Calculated properties

| compound | space group | functional | volume [Å³ per atom] | experiment |
|---|---|---|---|---|
| F5 O1 P1 Si1 | Cm | HSE06+D3 | 16.3 | - |
| LaPa7O19 | R3m | HSEsol | 13.3 | - |
| Ru5 Te12 Zn2 | Pmn2<sub>1</sub> | r2SCAN+rVV10 | 23.8 | - |
| Ge3 In1 K1 Sn2 | Cmc2<sub>1</sub> | r2SCAN | 27.7 | - |
| BiSF | P4/nmm | PBEsol | 17.6 | - |
| AlRhSe3 | R3m | r2SCAN+rVV10 | 21.9 | - |
| Co2Ti9N2I5 | P-4m2 | r2SCAN | 24.3 | - |
| Al1 B2 | P6/mmm | r2SCAN | 8.4 | - |
| F3 Sn1 | P4<sub>2</sub>/mcm | r2SCAN+rVV10 | 14.5 | - |
| H1 Hf2 N1 | P3m1 | r2SCAN | 11.9 | - |
| C2 Sc1 W1 | P6<sub>3</sub>/mmc | r2SCAN | 11.1 | - |
| Mg3 O11 Ta6 | P-3m1 | r2SCAN | 11.8 | - |
| Li3 N1 O3 U1 | Imm2 | r2SCAN | 10.4 | - |
| TlPb | P63/mmc | LDA | 28.1 | - |
| La4 O12 Ti3 | P31c | r2SCANh | 12.6 | La4 O12 Ti3 (R-3): volume = 12.33 Å³/atom (diffraction) |
| O7 Sn1 V2 | Pa-3 | r2SCAN | 16.9 | - |